First-principles data

When SnSiGe₂O₈ (space group P2/m) (strained +3.38% in shear between [001] and [010]) is calculated with GGA-PBE, the calculated Eg^dir is 1.434 eV.

When a freestanding sheet of HfSeTe is calculated with HSE, the calculated Eg^dir is 1.207 eV.

We ran HSE06@PBE on ordered Ge₀.₁₂₅Si₀.₈₇₅ (space group Pmm2) (pressurized to 2 GPa) and found that its calculated Eg^dir is 1.181 eV.

When Na₆S₅O (space group P31m) (-1.5% biaxial strain in (0001), no Poisson relaxation) is calculated with BLYP, the calculated Eg^dir is 0.779 eV.

When a freestanding sheet of ZrSSe is calculated with DFT-LDA, the calculated Eg^dir is 0.529 eV.

In the lab, Cu2O (Pn-3m) shows a band gap of 2.1 eV (direct). We ran HSE on Cu2O (space group R-3m) and found that its calculated Eg^dir is 2.656 eV.

When Ga₃PAs₂ (space group P3m1) (-1% strain applied along the [11̄00] axis) is calculated with HSE06@PBE, the calculated Eg^dir is 1.452 eV.

When Pb₂TiSnO₆ (space group Fm3̄m) is calculated with GGA-PBEsol, the calculated Eg^dir is 2.569 eV.

We ran HSE on a freestanding sheet of GeSc₂Se₄ (-1.5% equibiaxial in-plane strain) and found that its calculated Eg^dir is 1.382 eV.

When Sr₂HfZrO₆ (space group P4/mmm) (pressurized to 8 GPa) is calculated with PBE0@PBE, the calculated Eg^dir is 6.418 eV.

We ran AM05 on KMgP (space group P4/nmm) and found that its calculated Eg^dir is 1.828 eV.

In the lab, YCrO3 (orthorhombic perovskite, Pnma) shows an ordered moment of 2.45 μB (for Cr, 12 K, neutron powder diffraction). We ran HSE on YCrO3 (space group R-3c) and found that its calculated Eg^dir is 4.577 eV and its highest spin magnetic moment among all atomic sites is 2.830 μ_B.

We ran DFT-LDA on ordered In₀.₁₂₅Ga₀.₈₇₅Te (space group P3m1) and found that its calculated Eg^dir is 0.234 eV.

Measurements on Na0.5Bi0.5TiO3 (alloy, R3c) find an optical gap of 3.03 eV (ceramic, UV-visible). When NaBiTi₂O₆ (sodium bismuth titanate) (space group P4mm) is calculated with GGA-PBE, the calculated Eg^dir is 2.419 eV.

We ran HSE06@PBE on CaSr3O8 (space group R-3) and found that its calculated Eg^dir is 5.309 eV.

When As2Te2ClI (space group P3m1) is calculated with optB88-vdW, the calculated Eg^dir is 0.735 eV.